{"compound": "ZnAu", "space_group": "P4/mmm", "system": "on the lattice of TaAu", "method": "HSE06", "electronic DOS in a window of about ±0.2 eV centered on the Fermi energy [states/eV per atom]": 0.250, "average v_F [10⁵ m/s]": 13.55, "isotropic shear modulus μ (Hill approximation) [GPa]": 13.66, "Hill-averaged Young's modulus [GPa]": 38.64, "c11 [GPa]": 135.2, "c12 [GPa]": 49.31}
{"compound": "Pb3Zn3S2Te4", "space_group": "P4mm", "system": "on the lattice of Pb3Cd3S2Te4", "method": "PBEsol", "electronic DOS in a window of about ±0.4 eV centered on the Fermi energy [states/eV per atom]": 0.297}
{"compound": "SnSi4C3Ge2", "space_group": "Imm2, orthorhombic", "method": "r²SCAN+rVV10", "cell volume per atom [Å³ per atom]": 16.0}
{"compound": "Fe7Co2", "space_group": "P-3m1, trigonal", "method": "PBEsol", "cell volume per atom [Å³ per atom]": 11.0}
{"compound": "Os2PO5", "space_group": "I41/amd, tetragonal", "method": "WC", "remark": "doubtful: it includes the strain energy of another functional's geometry", "ΔE_f [eV per atom]": -0.87}
{"compound": "MnCoGe", "space_group": "P63/mmc", "method": "v2-sregTM", "net spin moment [μB/atom]": 1.06, "observed": "saturation moment per atom 0.9267 μB (hexagonal Ni2In-type, literature measurement)"}
{"compound": "Na2La2BiCl5", "space_group": "I4/mmm, tetragonal", "method": "HSE06+D3(BJ)", "calculated E_g (direct) [eV]": 0.464, "hole effective mass (harmonic mean over directions) [m0]": 0.199}
{"compound": "Mn2FePtPd2", "space_group": "P4mm, tetragonal", "method": "r2SCAN", "remark": "not the ground state", "net spin moment [μB/atom]": 2.11}
{"compound": "Y4IrNi3", "space_group": "I4/mmm, tetragonal", "method": "PBEsol", "cell volume per atom [Å³ per atom]": 18.8}
{"compound": "Ti2Co4ZnAl", "space_group": "P4/mmm, tetragonal", "method": "MACE-MPA-0 (machine-learned potential)", "remark": "without LO-TO splitting", "highest Γ-point phonon frequency [cm-1]": 370}
{"compound": "Lu2N", "space_group": "P63mc", "method": "r2SCAN", "electronic DOS in a window of about ±0.2 eV centered on the Fermi energy [states/eV per atom]": 0.630}
{"compound": "Ag5Cu3", "space_group": "I4mm", "method": "PET-OMAD-S (machine-learned potential)", "remark": "without LO-TO splitting", "highest Γ-point phonon frequency [cm-1]": 215}
{"compound": "Mg3CdBeSeTe4", "space_group": "Cm, monoclinic", "method": "MACE-MPA-0 (machine-learned potential)", "isotropic shear modulus μ (Hill approximation) [GPa]": 14.52, "Hill-averaged Young's modulus [GPa]": 38.92, "Poisson's ratio ν_H in the Hill approximation": 0.340, "v_L (polycrystal) [km s⁻¹]": 3.773, "transverse sound velocity v_t of the polycrystalline aggregate [km s⁻¹]": 1.857, "Debye temperature from elastic constants [K]": 197.8}
{"compound": "Zr3NiO", "space_group": "Cmcm, orthorhombic", "system": "+2.25% (010) biaxial strain", "method": "PBEsol+DMFT", "calculated VBM–CBM gap [eV]": 0.00}
{"compound": "Mn5FeCo4", "space_group": "P4/mmm, tetragonal", "method": "PBEsol", "electronic DOS in a window of about ±0.2 eV centered on the Fermi energy [states/eV per atom]": 0.943, "spin polarization around the Fermi energy [%]": 79.99, "isotropic shear modulus μ (Hill approximation) [GPa]": 113.2, "Hill-averaged Young's modulus [GPa]": 291.9, "c11 [GPa]": 325.1, "c12 [GPa]": 183.9}
{"compound": "TiAl3-type VPt3", "method": "AM05", "net spin moment [μB/atom]": 0.12, "observed": "saturation moment per atom 0.025 μB (4.2 K, high-field magnetization to 150 kOe)"}